Calculated properties

Formula; Space group; Case; Method; Remark; Result; experiment
tetragonal Ti4Ru5Si (titanium ruthenium silicide); No. 123; (110) face, t_film = 8.6 Å; DFT (PBEsol); -; specific surface energy 2.62 J/m²; -
trigonal Pt3 Se5 Te3 Zr1; No. 156; neutral vacancy on the selenium sublattice (V_Se) (site 1 of 5), 36-atom simulation cell, with respect to the elemental phases; hybrid DFT (HSE06); doubtful: it includes the strain energy of another functional's geometry; formation energy E_f 1.79 eV; -
monoclinic MgPb6S7 (magnesium lead sulfide); No. 12; (100) face, t_film = 12.9 Å; HSEsol; -; conduction band minimum below the vacuum level 3.12 eV; -
W6Se3S; Amm2; -; HISS; doubtful: it includes the strain energy of another functional's geometry; excess enthalpy over a mechanical mixture of I4/mmm W3S2 and I4/mmm W3Se2 66.34 meV per atom; -
monoclinic Ge2 Li4 N6 Sr3; No. 12; neutral vacancy on the nitrogen sublattice (V_N) (4-fold site), supercell size: 45 atoms; r²SCAN+D3(BJ)-ATM; -; total spin moment ms of the cell 1 μ_B; -
hexagonal LaRh2 intermetallic; No. 194; (10-10) face, t_film = 9.3 Å; r²SCAN+SOC; -; calculated energy band gap 0.00 eV; bulk LaRh2 (Fd-3m): band gap = 0 eV (a metal, no gap)
Mg3WRh4; I4/mmm; (100) surface, 8.7 Å film; DFT (r2SCAN); -; "mean nearest-neighbour distance 2.571 angstrom; height difference between the highest and lowest nuclei in the film 7.186 angstrom; shortest interatomic contact 2.432 angstrom"; -
trigonal LaScNi2Ga2 intermetallic; No. 164; (10-10) face, t_film = 7.4 Å; r²SCAN+rVV10; doubtful: the cells may differ in a second way, such as a distortion that only some of them made, so their differences needn't come from the stated change; average DOS within approximately ±0.2 eV of the Fermi level 0.585 states/eV per atom; -
orthorhombic GaAl2As3 (gallium aluminum arsenide); No. 31; (100) face, t_film = 12.1 Å; PBEsol+D3(BJ); -; conduction band minimum below the vacuum level 4.26 eV; -
C3 Si2 W1; -; slab model of the (010) surface, about 14 Å thick, orientation given in the ordered crystal's axes, with germanium in place of the outermost carbon; HISS; -; average DOS within approximately ±0.2 eV of the Fermi level 0.185 states/eV per atom; -
orthorhombic F1 La4 P3; No. 65; selenium atom occupying a phosphorus lattice site (Se_P) (site 2 of 2), 1 out of 12; PET-MAD-S 1.6 (machine-learned potential); -; substitution energy E_sub -0.78 eV; -
Cr3NAs; I4/mcm; -; TM; doubtful: the cells may be in different spin or electronic states, so their differences needn't come from the stated change; "average DOS within approximately ±0.4 eV of the Fermi level 0.785 states/eV per atom; spin polarization near the Fermi level -14.12 %; maximum local spin moment 1.216 μ_B"; -
Ti4Ru5Ge; P4/mmm; (110) surface, 8.6 Å film; DFT (r2SCAN); -; workfunction 4.58 eV; -
tetragonal tristrontium aluminate(101); No. 139; t_film = 11.0 Å; PBEsol+D3(BJ); doubtful: it includes the strain energy of another functional's geometry; specific surface energy 1.40 J/m²; -
Ti4SnC2P; P-6m2; -; r²SCAN+D3(BJ)-ATM; -; E_form -1.04 eV atom⁻¹; -
RbFeS2; C2/m; -; DFT (PBEsol); -; maximum local spin moment 2.437 μ_B; RbFeS2 (C2/c): ordered moment = 1.83 μB (for Fe)